{"formula": "indium gallium nitride (InGa2N3)", "sg": "P63mc, No. 186", "case": "+3% uniaxial strain along [11-20], other dimensions held", "xc": "GFN1-xTB (tight binding)", "E_strained − E_unstrained [meV/atom]": 5.636, "applied uniaxial stress (σ > 0 for tension) [GPa]": 4.130}
{"formula": "zinc telluride (ZnTe)", "case": "-3% biaxial strain in the (110) plane", "xc": "PBE", "min. optical phonon freq. at Γ (imag. as negative) [cm^-1]": 174.6}
{"formula": "Ni-Cu-Sn compound Ni2CuSn", "sg": "Fm-3m, No. 225", "xc": "PBE", "density of states within about 0.2 eV of the Fermi energy [states/eV per atom]": 0.563, "⟨vF⟩ [10⁵ m/s]": 6.061}
{"formula": "CsTaS3", "sg": "P63mc", "case": "+1% biaxial strain in the (0001) plane", "xc": "r2SCAN", "E_strained − E_unstrained [meV/atom]": 0.524, "mean in-plane stress σ∥ (positive = tensile) [GPa]": 0.378}
{"formula": "CrMnPBi", "sg": "P3m1", "xc": "PBE", "computed Eg [eV]": 0.00}
{"formula": "CuCo3", "sg": "P4/mmm", "xc": "PBE", "density of states within about 0.2 eV of the Fermi energy [states/eV per atom]": 1.072, "⟨vF⟩ [10⁵ m/s]": 2.909, "DOS spin polarization near EF [%]": -71.52, "maximum spin magnetic moment on a single atom [Bohr magnetons]": 1.701}
{"formula": "bismuth sulfide (Bi2S3)", "case": "2D slab", "xc": "LDA", "electron affinity [eV]": 4.69}
{"formula": "CSiO4", "sg": "I41md, No. 109", "case": "-1.2% uniaxial strain along [110]", "xc": "r2SCAN", "directional harmonic mean hole mass ⟨1/mh*⟩⁻¹ [mₑ]": 1.987, "E_strained − E_unstrained [meV/atom]": 0.499, "applied uniaxial stress (σ > 0 for tension) [GPa]": -1.182}
{"formula": "Pt6Si2Ge", "sg": "P-6", "xc": "PET-OMat-S (machine-learned potential)", "E_f [eV/atom]": -0.54}
{"formula": "barium lead zirconium oxide (BaPbZr2O6)", "sg": "P4/mmm, No. 123", "xc": "PBEsol", "mass per unit volume [g/cc]": 7.170, "average distance from each atom to its closest neighbor [Å]": 2.249, "lattice parameter a [Å]": 4.164, "unit-cell edge length c [Å]": 8.322, "average Zr-site bond length (6 nearest neighbors) [Å]": 2.081}
{"formula": "ruthenium nickel silicide (RuNiSi2)", "sg": "P21, No. 4", "xc": "r2SCAN", "bulk modulus B [GPa]": 230}
{"formula": "In2AlGaN3As", "sg": "Cm, No. 8", "xc": "r2SCAN", "average N-site bond length (4 nearest neighbors) [Å]": 2.085}
{"formula": "hafnium tantalum oxide (HfTa3O8)", "sg": "Cmmm, No. 65", "xc": "PBE", "computed Eg [eV]": 0.00}
{"formula": "lanthanum titanium aluminum oxide (La3TiAl2O9)", "sg": "Cmmm, No. 65", "xc": "r2SCAN", "total magnetic moment per atom [μB/atom]": 0.07}
{"formula": "magnesium copper selenide (MgCuSe2)", "sg": "P3m1, No. 156", "case": "+4.5% shear strain between [11-20] and [0001]", "xc": "PET-MAD-S 1.6 (machine-learned potential)", "E_strained − E_unstrained [meV/atom]": 1.987, "shearing stress (τ) [GPa]": 0.563}
{"formula": "AlW6", "sg": "Fmmm", "xc": "EAM (force field)", "bulk modulus B [GPa]": 224}
{"formula": "B31 NiSi", "xc": "PBE", "remark": "doubtful: the k-mesh, or the interpolation on it, may be too coarse", "density of states within about 0.2 eV of the Fermi energy [states/eV per atom]": 0.268}
{"formula": "Al2NCl", "case": "2D slab", "xc": "PBEsol+D3(BJ)", "electron affinity [eV]": 2.96}
{"formula": "manganese vanadium telluride (MnVTe4)", "sg": "P-6m2, No. 187", "xc": "rev-vdW-DF2", "mass per unit volume [g/cc]": 6.827, "average distance from each atom to its closest neighbor [Å]": 2.681, "lattice parameter a [Å]": 3.614, "unit-cell edge length c [Å]": 13.26, "average Mn-site bond length (6 nearest neighbors) [Å]": 2.655}
{"formula": "TiO2", "sg": "Fd-3m", "case": "-2.25% biaxial strain in the (110) plane, other dimensions held", "xc": "GFN1-xTB (tight binding)", "computed Eg [eV]": 3.23, "experiment": "unstrained TiO2 (anatase, I41/amd): band gap = 3.23 eV"}
{"formula": "indium arsenide (InAs)", "case": "-4.5% biaxial strain in the (001) plane, other dimensions held", "xc": "MACE-MPA-0 (machine-learned potential)", "min. optical phonon freq. at Γ (imag. as negative) [cm^-1]": 233.6}
{"formula": "Ni-Ru compound NiRu", "sg": "R-3m, No. 166", "case": "+3.6% biaxial strain in the (0001) plane", "xc": "PBEsol", "lattice parameter a [Å]": 2.699, "unit-cell edge length c [Å]": 24.19, "mass per unit volume [g/cc]": 10.43, "average distance from each atom to its closest neighbor [Å]": 2.514, "shortest bond length from Ru to its first coordination sphere [Å]": 2.568, "first-shell Ru bond distance (max.) [Å]": 2.699}
{"formula": "cobalt hafnium zirconium silicide (Co4HfZrSi4)", "sg": "Cmmm, No. 65", "case": "-1.5% biaxial strain in the (001) plane", "xc": "PBEsol", "lattice parameter a [Å]": 5.150, "b-axis length [Å]": 9.409, "unit-cell edge length c [Å]": 5.280, "mass per unit volume [g/cc]": 8.020, "average distance from each atom to its closest neighbor [Å]": 2.326, "shortest bond length from Co to its first coordination sphere [Å]": 2.202}
{"formula": "WTiSi2", "sg": "Imm2", "case": "+1% uniaxial strain along [001]", "xc": "revPBE", "density of states within about 0.2 eV of the Fermi energy [states/eV per atom]": 0.369, "⟨vF⟩ [10⁵ m/s]": 5.045}
{"formula": "wurtzite ZnS", "sg": "P63mc, No. 186", "xc": "PBEsol", "bulk modulus B [GPa]": 78, "experiment": "bulk modulus = 80 GPa (energy-dispersive x-ray diffraction in a diamond anvil cell)"}
{"formula": "rubidium nickel vanadium oxide (Rb2Ni2V4O13)", "sg": "C2/m, No. 12", "xc": "PBE+U", "maximum spin magnetic moment on a single atom [Bohr magnetons]": 1.780}
{"formula": "lead tin titanium oxide (Pb2SnTiO6)", "sg": "P4mm, No. 99", "xc": "PBEsol+U", "remark": "doubtful: it includes the strain energy of another functional's geometry", "energy relative to the P4/mmm phase [meV/atom]": -10.14}
{"formula": "alpha-NiS", "sg": "P63/mmc", "xc": "LDA", "min. optical phonon freq. at Γ (imag. as negative) [cm^-1]": 101.8}
{"formula": "scandium niobium oxide (ScNbO4)", "sg": "P-4m2, No. 115", "xc": "r2SCAN", "directional harmonic mean hole mass ⟨1/mh*⟩⁻¹ [mₑ]": 1.408}
{"formula": "Ge5Si7", "sg": "P3m1, No. 156", "case": "-1.5% biaxial strain in the (10-10) plane", "xc": "GFN1-xTB (tight binding)", "E_strained − E_unstrained [meV/atom]": 5.175, "mean in-plane stress σ∥ (positive = tensile) [GPa]": -2.382}
{"formula": "manganese sulfide (MnS)", "sg": "Cmc21, No. 36", "case": "+1% uniaxial strain along [001]", "xc": "PBEsol", "computed Eg [eV]": 1.13}
{"formula": "Cd4Se2STe", "sg": "Pmm2, No. 25", "case": "-3% uniaxial strain along [100]", "xc": "PET-OMAD-S (machine-learned potential)", "E_strained − E_unstrained [meV/atom]": 3.602, "applied uniaxial stress (σ > 0 for tension) [GPa]": -1.333}